FePdSe4 [P-1] was studied in PET-OMat-S (machine-learned potential), where its arithmetic mean of the Voigt and Reuss shear moduli equals 47.18 GPa, its polycrystalline Young's modulus (Hill) equals 121.5 GPa, its ω_max(Γ) of the simulation cell equals 257.0 cm^-1, its energy relative to the ordered P21/c structure equals 5.448 meV atom⁻¹, its Voigt-Reuss-Hill Poisson ratio ν_VRH equals 0.288 and its polycrystalline P-wave velocity equals 4.672 km/s. B2 NiGa [Pm-3m] was studied in rSCAN, where its V/N equals 12 A^3/atom. As measured, it has a volume of 12.02 Å³/atom (diffraction).